MoWSe4 [R3m], point defect I_Se (site 4 of 4), 1 out of 16 / hybrid DFT (HSE06) / computed widest gap in the density of states around E_F 0.934 eV / computed occupied-unoccupied gap 0.000 eV; vs observed: Mo0.5W0.5Se2 (monolayer, P63/mmc): optical gap = 1.65 eV (monolayer, 12 K, photoluminescence)